Calculated properties

## Li2TiCl6 (C2/m)
r2SCAN+rVV10 results
magnetic moment: 0.00 μB/atom

## Pd2Pb2As(0 1 0) surface (Cmc21)
r2SCAN+rVV10 results
WF: 4.18 eV

## PtTe (R-3m)
r2SCAN+rVV10 results
enthalpy of formation: -0.21 eV per atom

## cubic Laves phase PrMg2
PBE results
V/N: 27.6 Å^3/atom
measured: volume 27.33 Å³/atom (diffraction)

## Zr3Ga9H (P-3m1)
r2SCAN results
volumetric mass density: 7.17 g cm⁻³
cohesive energy (E_coh): 3.81 eV per atom
density of states at the Fermi level: 0.29 per eV per atom

## ThSnTe3 (Pnma)
r2SCAN+rVV10 results
V/N: 34.1 Å^3/atom

## AlN incorporating 30% GaN and 10^15.5 magnesium atoms per cm³, grown at 800 °C with anion share 1 under a hydrogen pressure of 10^0 bar and subsequently heat-treated at 800 °C
VASP (PBEsol with hybrid band edges) results
remark: hydrogen from H2 or its compound with the anion, whichever gives it the lower chemical potential
acceptor ionisation energy: 1.01 eV

## WMoO6 (Pnma)
r2SCAN results
calculated bandgap: 1.47 eV

## NaLiMoO4 (P4122)
r2SCAN results
self-trapping energy EST for electrons: 1.07 eV
depth of the electron polaron state below the conduction band minimum: 2.36 eV
energy level below the CBM of an electron self-trapped on Mo: 2.36 eV

## BiAlO3 (R-3), (0001) surface
r2SCAN+D4 results
ionization energy: 4.74 eV

## Ca2ErCu3 (P3m1)
r2SCAN results
V/N: 25.4 Å^3/atom

## LiAg2TaS4(0 0 1) surface (I-42m)
r2SCAN+rVV10 results
ionization potential (semilocal DFT): 6.26 eV
electron affinity (semilocal DFT): 4.19 eV

## Th3Rh(1 1 0) surface (Pnma)
r2SCAN results
WF: 3.32 eV

## Al contact on Si(110) with 3 monolayers of AlP in between
Our DFT code (PBE) results
electron barrier height: 1.05 eV
decimal logarithm of the density of states at the middle of the band gap: 13.17 per eV and cm²
ideal work of separation: 1.80 J/m^2

## Rh3Ru/Ru/Ir(111) (ε = +2%)
Our DFT code (PBE) results
εd − EF: -1.95 eV
energy of the most favorable exchange with the second layer: 0.44 eV
offset of OH above the linear scaling relation: -0.04 eV
η(ORR): 1.52 V

## AlN, doped with 10^17.9 cm⁻³ Mg, grown at 1100 °C with anion share 1 and 10^0 bar of hydrogen
Our DFT code (r2SCAN) results
remark: hydrogen from H2 or its compound with the anion, whichever gives it the lower chemical potential
Fermi energy at 300 K: 0.212 eV
acceptor ionisation energy: 0.309 eV
log10(compensating charge concentration [cm^-3]): 14.19